## BiSeCl(001) [Pnma], film thickness 11.7 Å
HSE06@PBE results
valence band maximum below the vacuum level: 6.51 eV

## W2Se3S [Cm], sheet, 1 layer
LDA results
remark: doubtful
valence band maximum below the vacuum level: 5.32 eV

## La₂YScO₆(010) [Cm], film thickness 3.7 Å
HSE06 results
valence band maximum below the vacuum level: 5.34 eV

## CuGaSSe(010) [Cc], film thickness 3.8 Å
HSE06 results
valence band maximum below the vacuum level: 6.34 eV

## MoSTe, P on the S site (P_S) in a sheet, dopant: P, 8.33%
revPBE results
remark: doubtful
valence band maximum below the vacuum level: 4.22 eV

## TiO₂(001) [Pnma], film thickness 18.1 Å
AM05 results
valence band maximum below the vacuum level: 6.20 eV
measured: TiO2 (P42/mnm): ionisation energy = 7.36 eV (single crystal, (001) face, photoelectron spectroscopy)

## ZrO₂(100) [P4₂/nmc], film thickness 3.6 Å
revTPSS results
valence band maximum below the vacuum level: 6.11 eV

## rhombohedral WS₂, 2D sheet, 4-layer-thick film
r²SCAN+rVV10 results
remark: doubtful
valence band maximum below the vacuum level: 5.11 eV
measured: WS2 (R3m): ionisation energy = 5.74 eV (film, 1 layer)

## A-type Y2O3 [P-3m1], (11-20) surface, 7.3 Å film
PBEsol results
valence band maximum below the vacuum level: 4.39 eV

## ordered Ge₀.₅Si₀.₅O₂(001) [P2₁], film thickness 7.1 Å
PBE results
valence band maximum below the vacuum level: 8.07 eV

## GeSb₂Se₄ [R3m], 2D sheet, 1L
r²SCAN+rVV10 results
remark: doubtful
valence band maximum below the vacuum level: 5.82 eV

## Bi₂InSbTe₆ [Cm], 2D sheet, 2-layer-thick film
HSE06 results
remark: doubtful
valence band maximum below the vacuum level: 5.06 eV

## ordered InTe₀.₅Se₀.₂₅S₀.₂₅ [Cm], 2D sheet, 2-layer-thick film
rev-vdW-DF2 results
remark: doubtful
valence band maximum below the vacuum level: 5.20 eV

## SiO₂, (110) slab, thickness ≈ 12 Å
r²SCAN results
valence band maximum below the vacuum level: 8.35 eV

## GaAlNP(112̄0) [P3m1], film thickness 8.9 Å
rSCAN results
valence band maximum below the vacuum level: 5.42 eV

## LuInAsCl, 2D sheet
WC results
remark: doubtful
valence band maximum below the vacuum level: 4.94 eV